First-principles data

| compound | space group | case | theory | remark | result | observed |
|---|---|---|---|---|---|---|
| Mn2InSbO6 | R3 | - | r²SCAN | not the ground state | crystallographic density Dx 6.191 g/cc; average nearest-neighbour interatomic distance 2.030 Å; cell parameter a 5.395 Å; lattice parameter c 14.12 Å; ⟨dNN⟩ (Mn site, 6-fold coordination) 2.223 Å | - |
| Hf3GaN2 | Immm | - | r²SCAN | - | crystallographic density Dx 12.26 g/cc; average nearest-neighbour interatomic distance 2.265 Å; cell parameter a 3.229 Å; unit cell dimension b 5.077 Å; lattice parameter c 10.47 Å; ⟨dNN⟩ (Ga site, 6-fold coordination) 2.606 Å | - |
| Au2Ga2SSe3 | C2 | - | GGA-PBEsol | - | crystallographic density Dx 7.303 g/cc; average nearest-neighbour interatomic distance 2.387 Å; cell parameter a 12.20 Å; unit cell dimension b 5.843 Å; lattice parameter c 5.774 Å; β (conventional cell) 117.6 deg | - |
| HfVSn | I4/mmm | - | r²SCAN | - | crystallographic density Dx 10.06 g/cc; average nearest-neighbour interatomic distance 2.788 Å; cell parameter a 3.923 Å; lattice parameter c 14.93 Å; ⟨dNN⟩ (V site, 12-fold coordination) 2.928 Å | - |
| ZnAl2O4 spinel | - | -1.5% uniaxial strain along [110] | HSE06 | - | crystallographic density Dx 4.649 g/cc; average nearest-neighbour interatomic distance 1.908 Å; shortest Al–neighbor distance in the first coordination shell 1.900 Å; distance from Al to its farthest first-shell neighbor 1.919 Å; mean transverse strain ε_trans 0.399 % | unstrained ZnAl2O4 (gahnite, Fd-3m): density = 4.55 g/cm³ (given as specific gravity) |
| B4Al2N3P3 | C222 | - | r²SCAN | - | crystallographic density Dx 3.050 g/cc; average nearest-neighbour interatomic distance 1.797 Å; cell parameter a 4.366 Å; unit cell dimension b 13.51 Å; lattice parameter c 4.284 Å; ⟨dNN⟩ (B site, 4-fold coordination) 1.828 Å | - |
| AlB3SbAs3 | Pm | - | r²SCAN | - | crystallographic density Dx 4.962 g/cc; average nearest-neighbour interatomic distance 2.143 Å; cell parameter a 6.017 Å; unit cell dimension b 3.581 Å; lattice parameter c 6.304 Å; β (conventional cell) 90.12 deg | - |
| CuAu-ordered Ga2AsP | P-4m2 | 1 + 1 superlattice | r²SCAN | - | crystallographic density Dx 4.747 g/cc; average nearest-neighbour interatomic distance 2.393 Å; cell parameter a 3.929 Å; lattice parameter c 5.559 Å; average bond length from P to its 4 closest atoms 2.379 Å; average bond length from As to its 4 closest atoms 2.434 Å | - |
| TaGe | P3m1 | - | GGA-PBEsol | - | crystallographic density Dx 12.22 g/cc; cell parameter a 3.251 Å; ⟨dNN⟩ (Ta site, 4-fold coordination) 2.682 Å | - |
| CaSrNF | R3m | - | HSE06 | - | crystallographic density Dx 3.724 g/cc; average nearest-neighbour interatomic distance 2.507 Å; cell parameter a 3.615 Å; lattice parameter c 18.99 Å; ⟨dNN⟩ (Ca site, 3-fold coordination) 2.403 Å | - |
| BaN2 | C2/c | - | r²SCAN | - | crystallographic density Dx 4.958 g/cc; average nearest-neighbour interatomic distance 1.695 Å; cell parameter a 7.144 Å; unit cell dimension b 4.407 Å; lattice parameter c 7.280 Å; β (conventional cell) 104.9 deg | a = 7.175, b = 4.396, c = 7.239 Å (powder neutron diffraction, on the paper's own axes) |
| Ba3La3YO9 | R3 | - | r²SCAN | - | crystallographic density Dx 5.747 g/cc; average nearest-neighbour interatomic distance 2.384 Å; cell parameter a 6.287 Å; lattice parameter c 26.88 Å; average bond length from Y to its 6 closest atoms 2.324 Å; average bond length from La to its 6 closest atoms 2.445 Å | - |
| W4SiGe7 | Imm2 | - | r²SCAN | - | crystallographic density Dx 11.85 g/cc; average nearest-neighbour interatomic distance 2.646 Å; cell parameter a 4.682 Å; unit cell dimension b 9.366 Å; lattice parameter c 8.130 Å; average bond length from Si to its 10 closest atoms 2.691 Å | - |
| Ta3TiCN3 | Pm | - | GGA-PBEsol | - | crystallographic density Dx 12.70 g/cc; average nearest-neighbour interatomic distance 2.190 Å; cell parameter a 5.089 Å; unit cell dimension b 2.940 Å; lattice parameter c 5.637 Å; β (conventional cell) 90.12 deg | - |
| Sc4Ru3Ir | Im-3m | - | r²SCAN | - | crystallographic density Dx 8.540 g/cc; average nearest-neighbour interatomic distance 2.773 Å; cell parameter a 6.404 Å; average bond length from Ir to its 8 closest atoms 2.773 Å; average bond length from Ru to its 8 closest atoms 2.773 Å | - |
| AgCuCdSnTe4 | I-4 | - | r²SCAN | - | crystallographic density Dx 5.919 g/cc; average nearest-neighbour interatomic distance 2.663 Å; cell parameter a 6.391 Å; lattice parameter c 12.54 Å; ⟨dNN⟩ (Cd site, 4-fold coordination) 2.857 Å | - |
| Sr2CuZn | R3m | - | r²SCAN | - | crystallographic density Dx 3.849 g/cc; average nearest-neighbour interatomic distance 2.887 Å; cell parameter a 4.355 Å; lattice parameter c 23.97 Å; ⟨dNN⟩ (Cu site, 3-fold coordination) 2.514 Å | - |
| HgPO2I | P2_1/m | - | HSE06+D3 | - | crystallographic density Dx 6.116 g/cc; average nearest-neighbour interatomic distance 1.893 Å; cell parameter a 6.926 Å; unit cell dimension b 4.148 Å; lattice parameter c 7.380 Å; β (conventional cell) 89.52 deg | - |
| TaWNb2C4 | P3m1 | - | r²SCAN | - | crystallographic density Dx 11.05 g/cc; average nearest-neighbour interatomic distance 2.229 Å; cell parameter a 3.012 Å; lattice parameter c 11.45 Å; ⟨dNN⟩ (Nb site, 6-fold coordination) 2.271 Å | - |
| PdInSn | P63mc | - | r²SCAN | - | crystallographic density Dx 8.418 g/cc; average nearest-neighbour interatomic distance 2.740 Å; cell parameter a 4.396 Å; lattice parameter c 8.013 Å; ⟨dNN⟩ (Pd site, 7-fold coordination) 2.764 Å | - |
| Y4SiGe3 | Cm | - | r²SCAN | - | crystallographic density Dx 5.558 g/cc; average nearest-neighbour interatomic distance 2.787 Å; cell parameter a 8.577 Å; unit cell dimension b 7.849 Å; lattice parameter c 5.755 Å; β (conventional cell) 111.9 deg | - |
| AuZrAsO5 | C2/c | - | r²SCAN | - | crystallographic density Dx 6.192 g/cc; average nearest-neighbour interatomic distance 1.828 Å; cell parameter a 7.749 Å; unit cell dimension b 8.649 Å; lattice parameter c 8.019 Å; β (conventional cell) 117.8 deg | - |
| Sn3CGe2 | I-4m2 | - | r²SCAN | - | crystallographic density Dx 5.905 g/cc; average nearest-neighbour interatomic distance 2.463 Å; cell parameter a 4.070 Å; lattice parameter c 17.43 Å; average distance from the Sn site to the atoms in its nearest-neighbour shell 2.463 Å | - |
| Hf2TaCu | P4/mmm | - | r²SCAN | - | crystallographic density Dx 13.48 g/cc; average nearest-neighbour interatomic distance 2.867 Å; cell parameter a 3.134 Å; lattice parameter c 7.544 Å; ⟨dNN⟩ (Cu site, 8-fold coordination) 2.822 Å | - |